compound & space group & system & theory & remark & cell volume per atom [Å³/atom] & experimental value \\
\hline
rhombohedral Ru$_{4}$GeSi$_{3}$ & R3 & uniaxially strained by -0.75% along [0001] & MACE-MPA-0 (machine-learned potential) & - & 13 & - \\
tetragonal CrRb$_{3}$Br$_{6}$ & I4/mmm & under 8 GPa & AM05 & - & 31 & - \\
Al4NP2As & Amm2 & at 8 GPa & DFT-PBEsol & - & 17 & - \\
L11 CuNi & R$\bar{3}$m & - & DFT-PBEsol & - & 11 & - \\
rhombohedral GeTiO$_{3}$ & R$\bar{3}$ & - & PET-MAD-S 1.6 (machine-learned potential) & - & 14 & - \\
YScAl2N4 & Pmm2 & -2.25% biaxial strain in the (100) plane & DFT-PBE & - & 11 & - \\
InGa2AlO6 & Cm & +2% uniaxial strain along [010] & SevenNet-l3i5 (machine-learned potential) & - & 12 & - \\
monoclinic Cu$_{3}$GeO$_{4}$ & Cm & under 3 GPa & rev-vdW-DF2 & - & 11 & - \\
monoclinic manganese thiochromite & C2/m & - & MACE-MPA-0 (machine-learned potential) & - & 18 & MnCr2S4 (Fd-3m): volume 18.45 Å³/atom (diffraction) \\
cubic gallium(III) nitride & - & - & GFN1-xTB (tight binding) & - & 13 & GaN (P63mc): volume 11.52 Å³/atom (diffraction) \\
magnetite (ferrosoferric oxide) & - & - & DFT-PBE & not the ground state & 11 & volume 10.60 Å³/atom (298 K, diffraction) \\
trigonal ZrSSe & P3m1 & - & PBE+D3(BJ) & - & 23 & - \\
SrTiO3 & R3m & - & DFT-PBE & - & 12 & SrTiO3 (Pm-3m): volume 11.91 Å³/atom (diffraction) \\
B2 ZnLa & - & - & DFT-r2SCAN & - & 26 & volume 26.37 Å³/atom (diffraction) \\
monoclinic TiZrHf$_{2}$O$_{8}$ & P2 & - & DFT-PBEsol & - & 13 & - \\
trigonal H$_{2}$CdO$_{2}$ & P$\bar{3}$m1 & - & PBE+D3(BJ) & - & 10 & H2CdO2 (Cm): volume 9.85 Å³/atom (diffraction) \\
MgZnO2 & Pmc21 & - & vdW-DF & - & 13 & - \\
orthorhombic Ni$_{2}$HgAs$_{2}$O$_{8}$ & Fddd & - & PBE+U & - & 13 & - \\
L12 Pt$_{3}$Fe & - & - & DFT-r2SCAN & not the ground state & 15 & volume 14.42 Å³/atom (diffraction) \\
Cd5Hg2SeTe6 & Imm2 & +2% biaxial strain in the (001) plane & Stillinger-Weber (force field) & - & 34 & - \\
monoclinic Ti$_{2}$SiN$_{4}$ & Cc & - & PET-OMat-S (machine-learned potential) & doubtful: it relaxed to a cell whose proportions differ from the given one's by over 8% & 12 & - \\
Ba2TiSnO6 & Fm-3m & +2.25% biaxial strain in the (110) plane & DFT-PBE & - & 14 & - \\
nickeline (nickel arsenide) & - & under 5 GPa & DFT-PBE & - & 14 & NiAs (P63/mmc) at ambient pressure: volume 14.07 Å³/atom (diffraction) \\
trigonal AlGa$_{2}$BN$_{2}$As$_{2}$ & P3m1 & - & WC & - & 15 & - \\